Computed values

PtCu$_5$ [P2/m] / r2SCAN / density of states within about 0.2 eV of the Fermi level: 0.299 states/eV per atom
SbBN$_2$ [R3] / vdW-DF-cx / theoretical band gap: 2.35 eV
tetragonal barium metatitanate / HSEsol / theoretical band gap: 3.25 eV; vs experiment: band gap = 3.2 eV (undoped)
CoGe (cobalt monogermanide) [Pm$\bar{3}$m], on the lattice of RuGe / r2SCAN / net moment: 0.50 μB/atom
ZrTi$_3$O$_8$ [P$\bar{4}$m2], at 16 GPa / PBE / theoretical smallest direct gap: 2.263 eV
MnRh$_6$Co [P$\bar{6}$m2], -2.4% uniaxial strain along [1-100] / PBE / lattice constant a: 5.316 Å / lattice constant c: 4.329 Å / density: 11.28 g/cm³ / mean distance to the nearest neighbour: 2.638 Å / shortest distance from Mn to its first shell of neighbours: 2.651 Å / longest distance from Mn to its first shell of neighbours: 2.723 Å
KH [Fm-3m] / r2SCAN / mean electron mass: 0.52 m_e
AlB2-type YB2 [P6/mmm], +1% biaxial strain in the (0001) plane / r2SCAN / volume: 12.3 Å³/atom; vs experiment: unstrained YB2 (P6/mmm): volume = 12.12 Å³/atom (diffraction)
BaSnSTe [Pmm2], on the lattice of BaNiSTe / PBEsol / density of states within about 0.2 eV of the Fermi level: 0.420 states/eV per atom
Ba$_2$ZrTiO$_6$ [P4/mmm], -1.5% biaxial strain in the (110) plane / PBE / energy relative to the unstrained cell: 6.948 meV/atom / mean in-plane stress, positive in tension: -5.189 GPa
SiO$_2$ (silicon(IV) oxide) [I4$_1$/amd] / PBEsol / density: 3.850 g/cm³ / mean distance to the nearest neighbour: 1.763 Å / lattice constant a: 3.503 Å / lattice constant c: 8.449 Å / shortest distance from Si to another atom: 1.763 Å; vs experiment: SiO2 (hexagonal quartz-like): density = 2.65 g/cm³
hexagonal lanthanum sesquioxide [P$\bar{3}$m1] / revPBE+D3 / theoretical smallest direct gap: 4.092 eV; vs experiment: La2O3 (C-form, Ia-3): optical gap = 5.6 eV (film, onset of strong absorption, UV absorption edge)
Zn$_4$SeTe$_3$ [Pmm2] / Stillinger-Weber (force field) / shear modulus (Hill average): 25.72 GPa / Young's modulus (Hill average): 68.01 GPa / Poisson's ratio (Hill average): 0.322 / longitudinal speed of sound in a polycrystal: 4.192 km/s / transverse speed of sound in a polycrystal: 2.148 km/s / elastic Debye temperature: 239.0 K
InAlPAs [P3m1], +1% biaxial strain in the (0001) plane / PBEsol / lattice constant a: 4.119 Å / lattice constant c: 6.661 Å / density: 4.202 g/cm³ / mean distance to the nearest neighbour: 2.445 Å / shortest distance from In to its first shell of neighbours: 2.537 Å / longest distance from In to its first shell of neighbours: 2.638 Å
AgPd2CrO4 [C2/c] / PBE+U / net moment: 0.13 μB/atom
CaF2-type cobalt disilicide, -1.6% biaxial strain in the (001) plane / GFN1-xTB (tight binding) (remark: without LO-TO splitting) / top optical phonon: 350 cm-1
Ag$_7$Cu$_5$Sn$_3$Sb [Pmm2] / SevenNet-l3i5 (machine-learned potential) / shear modulus (Hill average): 12.04 GPa / Young's modulus (Hill average): 34.49 GPa / Poisson's ratio (Hill average): 0.432 / longitudinal speed of sound in a polycrystal: 3.332 km/s / transverse speed of sound in a polycrystal: 1.149 km/s / elastic Debye temperature: 149.4 K
Mg$_6$N$_2$PSb [P4/mmm] / PBEsol (remark: without LO-TO splitting) / top optical phonon: 563 cm-1
MgTeO$_4$ [Cmcm] / mBJ / theoretical smallest direct gap: 3.855 eV
Hf$_3$Zr$_3$Al$_6$C$_{10}$ [P3m1], +4.5% biaxial strain in the (11-20) plane, other dimensions held / r2SCAN / theoretical band gap: 0.00 eV
RuNiAl$_2$ [P4/mmm], -1% biaxial strain in the (110) plane / PBEsol / lattice constant a: 2.965 Å / lattice constant c: 5.619 Å / density: 7.183 g/cm³ / mean distance to the nearest neighbour: 2.508 Å / shortest distance from Ni to its first shell of neighbours: 2.505 Å / longest distance from Ni to its first shell of neighbours: 2.965 Å
In$_5$P$_2$As$_3$ [Imm2] / PET-MAD-S 1.6 (machine-learned potential) / volume: 27.3 Å³/atom
Mo4SSeTe6, atomically thin sheet, +3% equibiaxial in-plane strain / vdW-DF-cx (remark: doubtful) / work function: 4.97 eV
BiSbTe3, sheet / PBE / ionization energy: 5.16 eV